Calculated properties

Crystal	Space group	Method	Result	observed
Cd2SrSb2	P-3m1	revPBE+D3	lattice constant a 4.693 Å; lattice constant c 7.680 Å	a = 4.709, c = 7.822 Å (diffraction)
Co3O4	Fd-3m	HSE06	lattice constant a 8.055 Å	a = 8.084 Å (spinel)